Computed values

1. Lu₄ScGaAl₂O₁₂ [R3], uniaxially strained by +1.2% along [11̄00]: PBEsol lattice parameter a 5.360 Å, c 27.92 Å, crystal density 7.671 g cm⁻³, mean NN distance 1.999 Å, shortest O–neighbor distance in the first coordination shell 1.929 Å, longest O bond length in the first coordination shell 2.315 Å
2. YScO3 [R-3c], at 3 GPa: r2SCAN lattice parameter a 5.623 Å, c 13.48 Å, crystal density 4.909 g cm⁻³, mean NN distance 2.094 Å, shortest O–neighbor distance in the first coordination shell 2.073 Å, longest O bond length in the first coordination shell 2.177 Å; vs lab value: YScO3 (perovskite, Pnma) at ambient pressure: density = 4.931 g/cm³ (from unit-cell volume)
3. Al₂SeS [R3m], +2.4% (0001) biaxial strain: PBE+D3(BJ) lattice parameter a 3.724 Å, c 47.30 Å, crystal density 2.894 g cm⁻³, mean NN distance 2.407 Å, shortest Al–neighbor distance in the first coordination shell 2.363 Å, longest Al bond length in the first coordination shell 2.566 Å
4. Cd₂SeS [P4̄m2], -0.75% (001) biaxial strain: PBE lattice parameter a 4.245 Å, c 6.113 Å, crystal density 5.063 g cm⁻³, mean NN distance 2.595 Å, shortest Se–neighbor distance in the first coordination shell 2.658 Å, longest Se bond length in the first coordination shell 2.658 Å
5. titanium cobalt germanide TiCoGe [P6̄2m], +0.8% (0001) biaxial strain: PBEsol lattice parameter a 6.136 Å, c 3.685 Å, crystal density 7.438 g cm⁻³, mean NN distance 2.444 Å, shortest Ti–neighbor distance in the first coordination shell 2.592 Å, longest Ti bond length in the first coordination shell 3.158 Å; vs lab value: unstrained TiCoGe (Fe2P type, P-62m): a = 6.222, c = 3.728 Å
6. WMoSe₂Te₂ [P3m1], +1.5% (0001) biaxial strain: PBE+D3(BJ) lattice parameter a 3.438 Å, c 13.12 Å, crystal density 8.569 g cm⁻³, mean NN distance 2.610 Å, shortest Mo–neighbor distance in the first coordination shell 2.551 Å, longest Mo bond length in the first coordination shell 2.719 Å
7. tungsten molybdenum oxide WMoO₆ [Imma], +3% (001) biaxial strain: r2SCAN lattice parameter a 7.711 Å, b lattice parameter 7.712 Å, c 7.842 Å, crystal density 5.352 g cm⁻³, mean NN distance 1.841 Å, shortest W–neighbor distance in the first coordination shell 1.751 Å
8. α-BeCl2 [Ibam], -2% biaxial strain in the (100) plane: r²SCAN+D3(BJ) lattice parameter a 5.259 Å, b lattice parameter 9.539 Å, c 5.099 Å, crystal density 2.075 g cm⁻³, mean NN distance 2.017 Å, shortest Be–neighbor distance in the first coordination shell 2.017 Å; vs lab value: BeCl2 (Ibam): a = 5.285, b = 9.807, c = 5.227 Å (diffraction, on the paper's own axes); unstrained BeCl2 (orthorhombic, Ibam): density = 1.9 g/cm³ (298 K)
9. rhombohedral Sb [R3̄m]: PBEsol lattice parameter a 4.323 Å, c 11.04 Å, crystal density 6.787 g cm⁻³, mean NN distance 2.926 Å; vs lab value: a = 4.301 Å (A7 (Sb-I), 4 K, X-ray diffraction), density = 6.691 g/cm³ (at STP)
10. La2TiCoO6 [Fm-3m], at 8 GPa: r2SCAN (remark: doubtful: the run may have ended in a false, metastable or unconverged electronic or spin state) lattice parameter a 7.723 Å, crystal density 6.930 g cm⁻³, mean NN distance 2.076 Å, shortest Co–neighbor distance in the first coordination shell 1.955 Å, longest Co bond length in the first coordination shell 1.955 Å, volumetric change -3.788 %
11. ZrO2 [P42/nmc], -3% biaxial strain in the (001) plane: PBE lattice parameter a 3.514 Å, c 5.363 Å, crystal density 6.179 g cm⁻³, mean NN distance 2.049 Å, shortest Zr–neighbor distance in the first coordination shell 2.049 Å, longest Zr bond length in the first coordination shell 2.049 Å; vs lab value: unstrained ZrO2 (P42/nmc): a = 3.592, c = 5.179 Å (diffraction); unstrained ZrO2 (tetragonal, P42/nmc): density = 6.1 g/cm³ (high-temperature form)
12. Al₆NP₃Sb₂ [P3m1], under an applied pressure of 1.5 GPa: r2SCAN lattice parameter a 3.885 Å, c 19.31 Å, crystal density 3.371 g cm⁻³, mean NN distance 2.308 Å, shortest Sb–neighbor distance in the first coordination shell 2.535 Å, longest Sb bond length in the first coordination shell 2.647 Å
13. Li2CaCoF7 [Ima2]: PBE+U lattice parameter a 10.33 Å, b lattice parameter 6.635 Å, c 7.799 Å
14. rutile VO2 [P42/mnm], at 5 GPa: r2SCAN lattice parameter a 4.541 Å, c 2.757 Å, crystal density 4.845 g cm⁻³, mean NN distance 1.895 Å, shortest V–neighbor distance in the first coordination shell 1.895 Å, longest V bond length in the first coordination shell 1.910 Å; vs lab value: VO2 (tetragonal, P42/mnm) at ambient pressure: a = 4.549 Å, density = 4.65 g/cm³ (theoretical density)
15. Sn₂PO₄Cl [Ama2], -1.6% (001) biaxial strain: PBEsol lattice parameter a 12.87 Å, b lattice parameter 8.750 Å, c 4.804 Å, crystal density 4.517 g cm⁻³, mean NN distance 1.883 Å, shortest O–neighbor distance in the first coordination shell 1.536 Å; vs lab value: Sn2PO4Cl (Ama2): a = 13.52, b = 8.673, c = 4.74 Å (diffraction, on the paper's own axes)
16. strontium iron aluminum oxide SrFe₂Al₂O₇ [C2/c]: PBE+U lattice parameter a 13.62 Å, b lattice parameter 9.395 Å, c 5.677 Å, angle between the a and c axes of the conventional cell 106.9 °